Ga$_3$AlCdMgS$_8$ (No. 160)
functional: DFT-LDA
average volume per atom: 19.1 Å³ per atom

rock-salt LaP (Fm-3m)
functional: PET-OMAD-S (machine-learned potential)
average volume per atom: 26.9 Å³ per atom
expt.: volume 27.18 Å³/atom (diffraction)

BiMg$_3$PAs$_2$ (No. 187), pressure: 1.5 GPa
functional: PET-OMAD-S+D3(BJ) (machine-learned potential)
average volume per atom: 27.3 Å³ per atom

Zn$_5$Hg$_2$S$_6$Te (No. 160)
functional: DFT-LDA
average volume per atom: 21.7 Å³ per atom

AlB$_3$N$_4$ (No. 187), pressure: 4 GPa
functional: rev-vdW-DF2
average volume per atom: 9.7 Å³ per atom

Au$_2$Th (No. 191), pressure: 6 GPa
functional: AM05
average volume per atom: 20.8 Å³ per atom
expt.: Au2Th (P6/mmm) at ambient pressure: volume 22.25 Å³/atom (diffraction)

LaSb$_2$ (No. 64), ε$_{biax}$ = +2.4% in the (001) plane
functional: PET-OMat-S (machine-learned potential)
average volume per atom: 31.6 Å³ per atom

GaSc$_3$Si (No. 221)
functional: DFT (PBE)
average volume per atom: 24.5 Å³ per atom

NbTi (Cmmm)
functional: DFT (PBEsol)
average volume per atom: 16.9 Å³ per atom

Bi$_4$S$_3$Te$_3$ (No. 160), -1% axial strain in the [1$\bar{1}$00] direction
functional: PBE+D3(BJ)
average volume per atom: 29.1 Å³ per atom

Ge2ZrSiN4 (I-4)
functional: r2SCAN meta-GGA
average volume per atom: 14.3 Å³ per atom

Co$_4$GeSi$_3$ (No. 146), -1% axial strain in the [1$\bar{1}$00] direction
functional: GFN1-xTB (tight binding)
average volume per atom: 11.6 Å³ per atom

SnSi$_7$ (No. 6)
functional: PET-OMat-S (machine-learned potential)
average volume per atom: 22.1 Å³ per atom

BiFe$_2$AsO$_6$ (No. 146)
functional: DFT (PBEsol)
average volume per atom: 11.7 Å³ per atom

Sn$_2$PbBaO$_6$ (No. 123), P4/mmm ordered phase, 67% dissimilar pairs
functional: PET-OMat-S (machine-learned potential)
average volume per atom: 14.4 Å³ per atom

Ge$_2$STe (No. 8), ε$_{biax}$ = -2% in the (100) plane
functional: DFT (PBE)
average volume per atom: 24.9 Å³ per atom

rock salt AlAs (No. 225)
functional: r2SCAN meta-GGA
average volume per atom: 18.2 Å³ per atom
expt.: AlAs (F-43m): volume 22.67 Å³/atom (diffraction)

Al$_5$In$_3$Sb$_8$ (No. 8), ε$_{biax}$ = +2% in the (010) plane
functional: CHGNet 0.3.0 (machine-learned potential)
average volume per atom: 32.6 Å³ per atom

TiSnBa$_2$O$_6$ (No. 123)
functional: SevenNet-0 (machine-learned potential)
average volume per atom: 13.9 Å³ per atom

InSc$_2$YN$_4$ (No. 10), ε$_{biax}$ = +2.25% in the (001) plane
functional: DFT (PBEsol)
average volume per atom: 12.7 Å³ per atom

K2BaMgP2O8 (P-3m1)
functional: DFT (PBEsol)
average volume per atom: 13.1 Å³ per atom

AlTl$_2$In$_3$Sb$_6$ (No. 21)
functional: r2SCAN meta-GGA
average volume per atom: 34.9 Å³ per atom

AlGa$_3$SbPAs$_2$ (No. 6), ε$_{biax}$ = +1.5% in the (001) plane
functional: DFT (PBEsol)
average volume per atom: 23.9 Å³ per atom

GaAl3As4 (P-3m1), -3.6% biaxial strain in the (11-20) plane
functional: PET-MAD-S 1.6 (machine-learned potential)
average volume per atom: 17.9 Å³ per atom

Ta$_2$Zr$_2$HfN$_5$ (No. 166)
functional: vdW-DF-cx
average volume per atom: 11.3 Å³ per atom

CuNiRh (No. 42)
functional: PET-OMat-S (machine-learned potential)
average volume per atom: 12.6 Å³ per atom

Zr$_2$SrBaO$_6$ (No. 25)
functional: SevenNet-0 (machine-learned potential)
average volume per atom: 15.1 Å³ per atom

Ni$_2$Ta (No. 139), pressure: 5 GPa
functional: WC
average volume per atom: 12.6 Å³ per atom
expt.: Ni2Ta (I4/mmm) at ambient pressure: volume 13.11 Å³/atom (diffraction)

HfSiO$_4$ (No. 3)
functional: DFT (PBEsol)
average volume per atom: 18.6 Å³ per atom
expt.: HfSiO4 (I41/amd): volume 10.73 Å³/atom (diffraction)

CoNiSi4 (R-3m), +1% biaxial strain in the (10-10) plane
functional: GFN1-xTB (tight binding)
average volume per atom: 14.3 Å³ per atom

fluorite-type CuAl$_2$, ε$_{biax}$ = +1% in the (111) plane
functional: DFT-LDA
average volume per atom: 15.4 Å³ per atom
expt.: unstrained CuAl2 (I4/mcm): volume 14.96 Å³/atom (diffraction)

Nb$_3$SnPb$_2$O$_9$ (No. 123)
functional: PET-MAD-S 1.6 (machine-learned potential)
average volume per atom: 13.2 Å³ per atom